[r²SCAN] tetragonal ZrGeO4 (I41/amd, no. 141): volume per atom = 11.8 Å³/atom [expt.: ZrGeO4 (I41/a): volume = 10.41 Å³/atom (diffraction)]
[r²SCAN] tetragonal VCs2F5 (P4/mmm, no. 123): magnetic moment per atom = 0.00 μB/atom
[HSE06 with independent particles, at long wavelengths] monoclinic Mo2ZnO7 (P21, no. 4): static-limit birefringence Δn(0) at the HSE06 independent-particle level = 0.100, zero-frequency refractive index n(0) from HSE06 bands in the IPA = 1.84
[r2SCAN+rVV10] ErBiCl6 (C2): elastic shear modulus = 6 GPa, Young's modulus E = 16 GPa
[Boltzmann equation in r2SCAN] rhombohedral WLa6O12 (R-3, no. 148): r2SCAN BTE coherent share of κ_lat at 300 K = 12.13 %, ratio of maximum to minimum directional lattice thermal conductivity at 300 K from the Boltzmann transport equation with the r2SCAN functional = 1.23, worst-direction phonon thermal conductivity k_ph at 300 K (Boltzmann transport, r2SCAN) = 3.25 W/m-K, mean ratio of phonon line width to phonon frequency at 300 K (DFT-BTE, r2SCAN) = 2.78 %, mean κ_lat at T = 300 K obtained by solving the phonon Boltzmann equation with r2SCAN force constants = 3.50 W/m-K
[r2SCAN+rVV10] cubic CoTaTi2 (Fm-3m, no. 225): unscreened plasma frequency along a = 4.75 eV, b-axis plasma frequency = 4.75 eV, plasma frequency for light polarized along c = 4.75 eV, intraband plasma frequency maximised over crystal directions = 4.75 eV
[r²SCAN] orthorhombic OsCs2O5(111) (Fmm2, no. 42): E_surf = 0.11 J m-2
[r2SCAN+U] orthorhombic Pt3NiO6 (Cmmm, no. 65): bulk modulus = 222 GPa
[r2SCAN, for the best-conducting or the mean polarisation] Hf2NbGe2 (P4/mbm) (remark: above a zero of ε1 at 0.77 eV that is too damped to count): first plasmon energy E_p (best-conducting or mean polarisation) = 18.79 eV
[r²SCAN] Mo3N2 (R-3m): elastic shear modulus = 155 GPa, Young's modulus E = 404 GPa
[r2SCAN+U+rVV10] monoclinic TiK2HF7 (P21/m, no. 11): bulk modulus = 24 GPa
[r²SCAN] Y4Ni2InB6 (R-3m): crystal density = 5.79 g/cc, ΔE vs. competing phases = 42 meV per atom, E_coh = 5.61 eV atom⁻¹, density of states at the Fermi energy = 0.28 per eV per atom
[r2SCAN+U] monoclinic CuBa2TeO6 (C2/m, no. 12): maximum local magnetic moment = 0.69 μ_B, magnetisation μ_0M = 0.00 T, energy by which FM order is favored over the best competing order = -12 meV per magnetic atom
[r2SCAN with the gap of G₀W₀@r2SCAN, with independent particles] hexagonal ZnSrOTe (P63mc, no. 186), gap: G0W0, wavelength: 532, height: 106: highest principal refractive index n_max (532 nm) = 2.47
[r²SCAN] monoclinic MgBa2O3 (C2/c, no. 15): magnetic moment per atom = 0.00 μB/atom
[r²SCAN] gamma-Zn3P2O8: ΔH_f = -2.13 eV atom⁻¹ [expt.: Zn3P2O8 (phase not stated): formation enthalpy = -2892 kJ/mol (298 K)]
[r²SCAN] tetragonal TlTaTi2 (P4/mmm, no. 123): maximum local magnetic moment = 0.53 μ_B, magnetisation μ_0M = 0.00 T, magnitude of the spin polarisation P at the Fermi energy = 0.00 %, energy by which FM order is favored over the best competing order = -5 meV per magnetic atom
[r²SCAN] brownmillerite-type Al2Ca2O5: crystal density = 3.50 g/cc, ΔE vs. competing phases = -1 meV per atom, E_coh = 6.15 eV atom⁻¹ [expt.: density = 3.481 g/cm³ (X-ray density)]
[r2SCAN+rVV10] h-BN: theoretical E_gap = 4.72 eV [expt.: band gap = 6.0 eV (hexagonal)]
[HSE] trigonal CrNaRbO4 (P31c, no. 159): theoretical E_gap = 4.62 eV
[r²SCAN] NaSrZrSbO6 (F-43m), (210) surface (remark: may be polar): E_surf = 1.61 J m-2
[r²SCAN] monoclinic NbCuTe2 (P21/m, no. 11): magnetic moment per atom = 0.00 μB/atom
[isotropic Eliashberg theory in PBEsol] orthorhombic Pt2Mo (Immm, no. 71): superconducting T_c within the isotropic approximation to Eliashberg theory = 0.8 K
[r2SCAN+rVV10] orthorhombic Ni3GeS (Pmc21, no. 26): ΔH_f = -0.32 eV atom⁻¹